Computed values

## LiBSiS4 (I-4, tetragonal)
HLE16 results
hole mass (harmonic mean over directions): 0.863 m_e

## stibnite antimony trisulfide (Pnma, orthorhombic)
LDA results
calculated band gap: 1.19 eV
expt.: band gap 1.72 eV (orthorhombic, 298 K, direct)

## BaSbO3 (R-3, rhombohedral), -1.5% equibiaxial strain in (11-20)
evGW@r²SCAN results
calculated smallest direct gap: 3.169 eV
expt.: unstrained BaSbO3 (breathing-distorted cubic perovskite, Fm-3m): smallest direct gap 2.54 eV (powder, 300 K, diffuse reflectance spectroscopy)

## AgSn2Te3 (Immm)
GGA-PBEsol results
bulk modulus: 56 GPa

## Zr3MoSi2Ge2 (Pmm2, orthorhombic)
GGA-PBEsol results
lowest optical phonon at the zone centre (negative if imaginary): 46.68 cm⁻¹

## hafnium vanadium carbide Hf2VC (P63/mmc, hexagonal)
HSE results
net magnetic moment: 0.46 μB per atom

## Al4P2AsSb (Pmm2, orthorhombic), at p = 2 GPa
PET-OMAD-S+D3(BJ) (machine-learned potential) results
mean lattice thermal conductivity at 300 K: 23.83 W/(m K)
mean lattice thermal conductivity at 300 K with a single isotope of each element: 24.08 W/(m K)

## HfSb2 (I4/mcm)
HSE results
formation energy: -0.51 eV per atom

## wurtzite boron phosphide (P63mc, hexagonal), +1.6% axial strain in the [0001] direction
PET-OMAD-S+D3(BJ) (machine-learned potential) results
mean lattice thermal conductivity at 300 K: 442.9 W/(m K)
lattice thermal conductivity across the c axis at 300 K: 479.1 W/(m K)
lattice thermal conductivity along the c axis at 300 K: 370.6 W/(m K)
mean lattice thermal conductivity at 300 K with a single isotope of each element: 485.9 W/(m K)
expt.: unstrained BP (F-43m): thermal conductivity 490 W/(m K); unstrained BP (cubic, F-43m): thermal conductivity 500 W/(m K) (298 K)

## cesium magnesium gallium selenide CsMg2GaSe4 (I-42m, tetragonal)
r²SCAN results
lowest optical phonon at the zone centre (negative if imaginary): 48.01 cm⁻¹
mean electronic relative permittivity: 4.932
long-wavelength refractive index (mean over directions): 2.221

## Zr2TiAg intermetallic (P4/mmm, tetragonal), in the Zr2TiCu lattice
r²SCAN results
remark: without LO-TO splitting
highest zone-center phonon frequency: 283 cm⁻¹

## Pd4SnBi intermetallic (F-43m, cubic)
r²SCAN-L results
volume: 18.8 Å³ per atom

## calcium hafnium vanadium oxide CaHfV2O8 (I-4m2, tetragonal)
GGA-PBEsol results
elastic constant C33: 345.8 GPa
elastic constant C44: 46.08 GPa
Poisson's ratio (Hill average): 0.332
longitudinal speed of sound in a polycrystal: 6.659 km/s
transverse speed of sound in a polycrystal: 3.337 km/s
elastic Debye temperature: 482.1 K

## Zn2SSe (P-4m2), +0.8% biaxial strain in the (001) plane
optB88-vdW results
volume: 22.1 Å³ per atom

## beryllium cadmium zinc telluride BeCd2Zn2Te5 (R3m, rhombohedral)
r²SCAN results
hole mass (harmonic mean over directions): 0.303 m_e

## Ba2TlTaO6 (Fm-3m)
GGA-PBEsol results
volume: 14.8 Å³ per atom

## NiAu2In4 intermetallic (R-3m, rhombohedral), in the PdAu2In4 lattice
r²SCAN results
mean distance to the nearest neighbour: 2.694 Å
mean distance from the Ni site to its 8 nearest neighbours: 2.695 Å

## magnesium indium selenide Mg2In2Se5 (P-3m1, trigonal)
rev-vdW-DF2 results
elastic constant C13: 16.17 GPa
elastic constant C33: 54.73 GPa
elastic constant C44: 11.17 GPa
Poisson's ratio (Hill average): 0.301

## ZnAl2GeN4 (I-42m)
GGA-PBEsol results
formation energy: -0.88 eV per atom

## titanium selenide Ti2Se3 (R-3c, rhombohedral), +1% equibiaxial strain in (0001)
MACE-MPA-0 (machine-learned potential) results
remark: without LO-TO splitting
highest zone-center phonon frequency: 200 cm⁻¹

## tin zinc sulfide SnZnS2 (R3m, rhombohedral), -0.75% equibiaxial strain in (0001)
r²SCAN+rVV10 results
lattice constant a: 3.777 Å
lattice constant c: 23.35 Å
density: 4.285 g/cm³
mean distance to the nearest neighbour: 2.411 Å
shortest distance from S to its first shell of neighbours: 2.235 Å
longest distance from S to its first shell of neighbours: 2.588 Å

## CaLaZn4 intermetallic (Imm2, orthorhombic)
PET-OMat-S (machine-learned potential) results
bulk modulus: 48 GPa

## zinc-blende cadmium telluride
PBEsol+D3 results
volume: 33.4 Å³ per atom
expt.: volume 34.01 Å³/atom (diffraction)

## TaNb2Mo3Al2 (C2)
GGA-PBEsol results
resistivity at 300 K: 100.7 μΩ cm

## Ga4CN2O (I-42m, tetragonal)
SCAN results
formation energy: -0.65 eV per atom

## Hg2Zn4Se3Te3 (P3m1, trigonal)
HSE results
calculated band gap: 0.26 eV

## MoPt2Ni (P4/mmm)
GGA-PBEsol results
remark: doubtful: differences from other cells or methods may come from unequal k-meshes, smearings or other settings; without LO-TO splitting
highest zone-center phonon frequency: 250 cm⁻¹

## Ag2CdGeS4 (I-4, tetragonal), +1.5% equibiaxial strain in (001)
HSE results
remark: without LO-TO splitting
highest zone-center phonon frequency: 375 cm⁻¹

## RbZnP (P63/mmc)
SCAN results
remark: doubtful
mean electron effective mass: 0.18 electron masses

## yttrium scandium aluminum nitride YSc2AlN4 (Cmmm, orthorhombic), +3.6% equibiaxial strain in (010)
PET-OMat-S (machine-learned potential) results
energy relative to the unstrained cell: 24.01 meV/atom
mean in-plane stress, positive in tension: 8.376 GPa

## cubic strontium fluoride, Pnma starting geometry
GGA-PBEsol results
remark: doubtful: a label or description may not fit the structure that was computed
volume: 15.9 Å³ per atom
expt.: volume 15.54 Å³/atom (diffraction)

## Lu2BiSbO6 (R3)
GAM results
calculated band gap: 3.25 eV